Pb3Se2Te(100) surface (Immm), 8.9 Å film by PBEsol => IP 4.67 eV
AgCu3O2 (R-3m) by MACE-MPA-0 (machine-learned potential) => volume per atom 14.5 Å³ per atom
GeSi3Ti3W (Pm), Al_Si center (next to 4 Ge, 2 Si, 4 Ti and 2 W), 16.7% Al by r2SCAN+rVV10 => DOS within ~0.4 eV of E_F 0.501 states/eV per atom
Nb3W(110) surface (Fm-3m), 9.2 Å film by PBE => average nearest-neighbour interatomic distance 2.734 Å, geometric slab thickness excluding atomic radii 6.870 Å, closest atom–atom distance 2.682 Å
Ga3SeTe2 (Cm), sheet, 2 layers by PBEsol+D3(BJ) => theoretical band-gap energy 1.24 eV [measured: Ga3SeTe2 (alloy, C2/m): band gap = 1.78 eV (nanostructure, room-temperature photoluminescence)]
CaCN2 (C2/m), under -0.5% of biaxial strain in the (0001) plane by HSE06@PBE => theoretical largest gap near E_F 4.883 eV, theoretical energy gap between occupied and unoccupied states 4.883 eV
ordered W0.5Mo0.5SeTe (P3m1), V_W[0] center, 24-atom cell by PBE+D3(BJ) => avg. 1NN radial relaxation around the defect (+ outward, − inward) -0.014 Å, maximum host-atom displacement 0.339 Å
BLaNNi (P4/nmm), V_La[0] center, 32-atom cell, from the pure elements by r2SCAN (remark: doubtful: it includes the strain energy of another functional's geometry) => formation energy 4.05 eV
Al4As2Ga2PSb3 (Pm) by HSE06 => theoretical band-gap energy 1.19 eV
ThCr2Si2-type As2BaPd2 by r2SCAN (remark: doubtful: the average over energy may be far from the value at the Fermi level itself, and can even change the other way) => DOS within ~0.4 eV of E_F 0.491 states/eV per atom
Sn4S5Te3 (Cm), neutral S vacancy (site 2 of 4), 24-atom cell, from the pure elements by PBE => formation energy 0.89 eV
AlGaNP(11-20) surface (R3m), 7.0 Å film by PBE+D4 => IP 4.81 eV
GaP (R-3m) by PBE => formation energy -0.30 eV per atom [measured: GaP (cubic, F-43m): formation enthalpy = -102.5 kJ/mol (298 K)]
ordered HfSn0.5Si0.25Ge0.25O4 (P-4m2) by PBEsol (remark: doubtful: the cell and its end members may not have kept one structure) => mixing enthalpy with respect to I-4m2 Hf2SnSiO8 and I-4m2 Hf2SnGeO8 1.050 meV per atom
rock-salt MgS(001) surface, 7.8 Å film by PBE => average nearest-neighbour interatomic distance 2.561 Å, geometric slab thickness excluding atomic radii 5.356 Å, closest atom–atom distance 2.506 Å
ordered Sn0.5GeSi1.5N4 (Pm) by PBE0 => theoretical largest gap near E_F 4.534 eV, theoretical energy gap between occupied and unoccupied states 4.534 eV
cubic CdF2, F_i[0] center, 24-atom cell by HSE06 => theoretical largest gap near E_F 3.812 eV, theoretical energy gap between occupied and unoccupied states 1.018 eV, total magnetization of the cell 1 Bohr magnetons, largest local spin magnetic moment μ_spin 0.649 Bohr magnetons [measured: undoped CdF2 (Fm-3m): band gap = 8.0 eV (approximate value)]
ordered InP0.6Sb0.4(100) surface (I-4m2), 8.7 Å film by r2SCANh => theoretical min. direct gap 1.383 eV
rock-salt SbSc(001) surface (Fm-3m), 8.8 Å film by PBEsol => DOS within ~0.2 eV of E_F 0.200 states/eV per atom
BiF2N2V(010) surface (Cmmm), 7.5 Å film by PBE => DOS within ~0.2 eV of E_F 0.463 states/eV per atom, largest local spin magnetic moment μ_spin 0.518 Bohr magnetons
InAlNSb (R3m), (11-20) surface, 5.8 Å film by PET-MAD-S 1.6 (machine-learned potential) => surface energy per unit area 0.48 J/m2
AlAs2Ga2Sb (Imm2) by HSE06@PBE => theoretical min. direct gap 0.870 eV
orthorhombic Ca2Si (Pnma), Co substituting for Ca (4-fold site), 1 in 16 by PBEsol => substitution energy E_sub 2.09 eV
Ag2Ni3Sn2 (Cm) by PBEsol => formation energy 0.01 eV per atom